DFT results

Calculations on Ba2Sn3O8(100) surface [C2/m] with r²SCAN yield an E_vac − E_VBM of 3.28 eV.
Calculations on Cs2NaGaOS2(110) surface [P2_1/c] with r²SCAN yield an E_vac − E_VBM of 4.02 eV.
Calculations on PbBi2Te2S2(0001) surface [R-3m] with r2SCAN+rVV10 yield an E_vac − E_VBM of 5.68 eV.
Experiment gives GaSe (P-6m2) an ionisation energy of 5.4 eV (ultraviolet photoemission in ultrahigh vacuum). With r²SCAN, we obtain for GaSe(110) surface [I4/mcm] an E_vac − E_VBM of 5.00 eV.
Calculations on Tl4Al3Si3O12F(110) surface [P-43n] with r²SCAN yield an E_vac − E_VBM of 5.27 eV.
Calculations on InGaTe5(100) surface [I-4] with r²SCAN yield an E_vac − E_VBM of 5.69 eV.
Calculations on TlSbSeS(010) surface [P-1] with r2SCAN+rVV10 yield an E_vac − E_VBM of 4.79 eV.
With r2SCAN+rVV10, we obtain for LiBiSe2(100) surface [Fd-3m] an E_vac − E_VBM of 5.04 eV.
Calculations on TlYTe4(110) surface [P4/mcc] with r2SCAN+rVV10 yield an E_vac − E_VBM of 4.96 eV.
Calculations on the (10-10) surface of wurtzite BeS [P63mc] with r2SCAN+rVV10 yield an E_vac − E_VBM of 6.62 eV.
Calculations on the (100) surface of Na2Hf3O6(O2) [P21/m] with r²SCAN yield an E_vac − E_VBM of 4.97 eV.
Calculations on antiferroelectric orthorhombic PbHfO3(001) surface with r²SCAN yield an E_vac − E_VBM of 4.97 eV.
Calculations on In2GaN3(010) surface [Cmc2_1] with r2SCAN+rVV10 yield an E_vac − E_VBM of 5.45 eV.
Calculations on the (10-14) surface of Y2CSe [R-3m] with r²SCAN yield an E_vac − E_VBM of 3.78 eV.
With r²SCAN, we obtain for Ge4TeO11(1-11) surface [P-1] an E_vac − E_VBM of 8.00 eV.
Calculations on Rb2PtSe2(110) surface [Immm] with r2SCAN+rVV10 yield an E_vac − E_VBM of 2.99 eV.